We ran HSE06+D3 on B1 N1 (P6$_3$/mmc) and found that its mean atomic volume is 9.5 Å³/atom. In experiments on it, the volume is 9.04 Å³/atom (diffraction).
We ran r2SCAN meta-GGA on Mn2 O1 Ti4 (Fd-3m) (nonmagnetic calculation) and found that its mean atomic volume is 12.7 Å³/atom.
We ran r2SCAN meta-GGA on K2 Ni2 O12 P3 (P2$_1$2$_1$2$_1$) and found that its mean atomic volume is 11.6 Å³/atom.
When I5 Y1 Yb1 (Cmcm) is calculated with r2SCAN+rVV10, the mean atomic volume is 38.5 Å³/atom.
We ran r2SCAN+rVV10 on Bi3 Co1 Rh1 (Cmmm) and found that its mean atomic volume is 23.8 Å³/atom.
When SiSe4 (Iba2) is calculated with r2SCAN+rVV10, the mean atomic volume is 29.1 Å³/atom.
When NaLiSrS2 (P3m1) is calculated with r2SCAN+rVV10, the mean atomic volume is 22.6 Å³/atom.
We ran r2SCAN+rVV10 on Mg1 Se3 V2 (P6$_3$/mcm) and found that its mean atomic volume is 18.9 Å³/atom.
When Co1 Mn1 P1 (Pnma) is calculated with r2SCAN meta-GGA, the mean atomic volume is 11.3 Å³/atom. When it is measured, the volume is 11.68 Å³/atom (diffraction).
We ran r2SCAN meta-GGA on Mg1 N2 Zr1 (Pmmn) and found that its mean atomic volume is 11.4 Å³/atom.
We ran r2SCAN meta-GGA on Ca1 Hf1 Se6 Y2 (R3) and found that its mean atomic volume is 27.8 Å³/atom.
We ran r2SCAN meta-GGA on Co1 Mn3 Pd2 (P4/mmm) and found that its mean atomic volume is 14.0 Å³/atom.
When K1 Rb1 S2 (P-62m) is calculated with r2SCAN+rVV10, the mean atomic volume is 32.0 Å³/atom.
When Sc2 Te5 W1 (P312) is calculated with r2SCAN+rVV10, the mean atomic volume is 29.1 Å³/atom.
When Cd2 In1 Li1 Te4 (I-42m) is calculated with HSE06 hybrid DFT, the mean atomic volume is 34.2 Å³/atom.
We ran r2SCAN+U on Be4 Mn1 O5 (P2$_1$) and found that its mean atomic volume is 7.8 Å³/atom.
When B1 Be1 W1 (Cmcm) is calculated with r2SCAN meta-GGA, the mean atomic volume is 10.2 Å³/atom.
We ran r2SCAN+U+rVV10 on Co3TeO5 (I4/mmm) and found that its mean atomic volume is 11.1 Å³/atom.
We ran r2SCAN+U on Ca4 O5 Ti1 (Cmcm) and found that its mean atomic volume is 13.0 Å³/atom.
When Ni1 O1 (Cmcm) is calculated with r2SCAN+U, the mean atomic volume is 10.6 Å³/atom. As measured, Ni1 O1 (Fm-3m) has a volume of 9.12 Å³/atom (diffraction).
When Ba2 N5 P1 W1 (Pm) is calculated with r2SCAN meta-GGA, the mean atomic volume is 18.6 Å³/atom.
We ran r2SCAN meta-GGA on Fe1 Ga1 Ge1 La1 Mn1 (Imm2) and found that its mean atomic volume is 19.2 Å³/atom.
We ran r2SCAN+rVV10 on Au3 P2 Y1 (C2/m) and found that its mean atomic volume is 22.9 Å³/atom.
When Pr2Co2Al (C2/c) is calculated with r2SCAN meta-GGA, the mean atomic volume is 20.7 Å³/atom. In experiments on it, the volume is 20.27 Å³/atom (diffraction).
We ran r2SCAN meta-GGA on N1 Si1 (P6$_3$/mmc) and found that its mean atomic volume is 12.0 Å³/atom.
We ran HSEsol on double perovskite Cs2BiCuCl6 (Fm-3m) and found that its mean atomic volume is 28.1 Å³/atom.
When Mg1 Mn1 N2 (Pna2$_1$) (nonmagnetic calculation) is calculated with r2SCAN meta-GGA, the mean atomic volume is 11.1 Å³/atom.
When Bi3 Cu3 Ni2 (P3) is calculated with r2SCAN+rVV10, the mean atomic volume is 20.0 Å³/atom.
When Ga2 O5 Ru1 (P2/m) is calculated with r2SCAN meta-GGA, the mean atomic volume is 11.1 Å³/atom.
When B1 La1 N2 (P-1) is calculated with r2SCAN+rVV10, the mean atomic volume is 12.6 Å³/atom. Measurements on B1 La1 N2 (P-1) find a volume of 12.64 Å³/atom (diffraction).
We ran r2SCAN+U on Cs2 F1 Fe1 I5 Sr1 (Cm) and found that its mean atomic volume is 39.7 Å³/atom.
When Ga1 Sc1 Zn2 (Cm) is calculated with r2SCAN meta-GGA, the mean atomic volume is 16.6 Å³/atom.